DFT results

With DFT-PBEsol, we obtain for Al₄InAs₂Sb₃ in R3m an elastic constant C33 of 110.4 GPa, an elastic constant C44 of 25.50 GPa, a Poisson's ratio (Hill average) of 0.283 and a Vickers hardness (empirical estimate) of 4.267 GPa.

With DFT (LDA), we obtain for the neutral Vac_S defect in V₄C₂PS in P6̄m2 (32-atom simulation cell) a density of states within about 0.4 eV of the Fermi level of 0.583 states/eV per atom.

Calculations on RhFeBaP₂ in I4̄m2 with DFT-PBEsol yield a density of states within about 0.4 eV of the Fermi level of 0.502 states/eV per atom, a shear modulus (Hill average) of 59.48 GPa, a Young's modulus (Hill average) of 148.8 GPa, an elastic constant C11 of 209.2 GPa, an elastic constant C12 of 77.47 GPa and an elastic constant C13 of 57.21 GPa.

With DFT-r2SCAN, we obtain for the Tl_In defect in ordered In₀.₅Ga₀.₅Sn in P4/mmm (1 of 8 replaced) (remark: doubtful: the cells may differ in a second way, such as a distortion that only some of them made, so their differences needn't come from the stated change) a density of states within about 0.4 eV of the Fermi level of 0.456 states/eV per atom.

Calculations on ordered Ga₀.₇₅Al₀.₂₅N in Cm with DFT-r2SCAN yield a shortest distance between two atoms of 1.894 Å.

With SevenNet-l3i5+D3(BJ) (machine-learned potential), we obtain for Al₂CO in I4̄2d a shear modulus (Hill average) of 70.52 GPa, a Young's modulus (Hill average) of 186.9 GPa, an elastic constant C11 of 221.0 GPa, an elastic constant C12 of 161.6 GPa, an elastic constant C13 of 142.8 GPa and an elastic constant C33 of 271.1 GPa.

With DFT-HSE06, we obtain for the (110) facet of Ni₂PdSc₃ in P4/mmm (d_slab = 6.7 Å) a work function of 3.59 eV.

With DFT-r2SCAN, we obtain for ZnCu₁₄Mn in Amm2 a lattice constant a of 8.308 Å, a lattice constant b of 5.143 Å and a lattice constant c of 8.834 Å.

With PET-OMat-S (machine-learned potential), we obtain for Zn₂Pd₃AgCa₄ in C2 a formation energy of -0.59 eV per atom.

With MACE-MPA-0 (machine-learned potential), we obtain for V₃TeSe₅ in Cm (remark: doubtful: it includes the strain energy of another functional's geometry) an energy of mixing from VTe2 and VSe2 in the C2/m structure of -14.23 meV/atom.

Calculations on a neutral In vacancy (next to 4 Ag and 8 In) in AgIn4 in I4/mmm (25-atom cell) with DFT-r2SCAN yield a mean outward shift of the defect site's first shell of neighbours of -0.128 Å and a largest shift of a host atom of 0.229 Å.

With DFT-HSE06, we obtain for the Sb_Ge defect (4-fold site) in ZnAu₄Ba₂Ge₃ in P4̄m2 (with 6.67% antimony) a density of states within about 0.4 eV of the Fermi level of 0.364 states/eV per atom.

Calculations on the (100) facet of Al₄Ca in I4/mmm (d_slab = 4.3 Å) with HISS (remark: doubtful) yield a density of states within about 0.2 eV of the Fermi level of 0.399 states/eV per atom.

With DFT-HSE06, we obtain for the (101) surface of Pt4NiAg in P4/mmm (10.7 Å film) a magnetic moment of 0.34 μB per atom.

With DFT-r2SCAN, we obtain for the (110) facet of MnK₂H₆ in Fm3̄m (d_slab = 8.6 Å) an electron affinity of 2.85 eV.

Calculations on the (100) facet of AlPd₂LaMg in P4/nmm (d_slab = 8.5 Å) with r2SCAN+rVV10 yield a density of states within about 0.2 eV of the Fermi level of 0.597 states/eV per atom.

Calculations on TiHfSr₂Ba₂S₈ in Amm2 with DFT-r2SCAN yield a formation energy of -2.11 eV per atom.

With r2SCAN+SOC, we obtain for In₃ZrHf₂ in Cmmm a formation energy of -0.32 eV per atom.

With DFT-HSE06, we obtain for the neutral Sbᵢ defect in Ga₃In₃P₄Sb₂ in P1 (36-atom simulation cell) a density of states within about 0.4 eV of the Fermi level of 0.084 states/eV per atom.

Calculations on the (110) surface of Hf2MoRu in P4/mmm (9.1 Å film) with DFT-PBEsol yield a density of states within about 0.2 eV of the Fermi level of 1.233 states/eV per atom.

Calculations on the La_Mg defect (site 2 of 2) in Zn₄Mg₃O₇ in Imm2 (1 of 6 replaced) with SevenNet-l3i5 (machine-learned potential) yield a substitution energy of -0.31 eV.

With DFT (LDA), we obtain for BiScSrBaO₆ in R3 (remark: doubtful: it includes the strain energy of another functional's geometry) a formation energy of -2.79 eV per atom.

With TASK, we obtain for a sheet of ZrSe2 in P63mc (4 layers) (remark: doubtful) an electron affinity of 4.92 eV. Measurements on ZrSe2 (P-3m1) find an electron affinity of 5.02 eV ((001) face, photoemission threshold minus known band gap).

Calculations on the (100) facet of ZnNa₂SiSe₄ in I4̄ (d_slab = 6.7 Å) with DFT-HSE06 yield a computed band gap of 3.16 eV.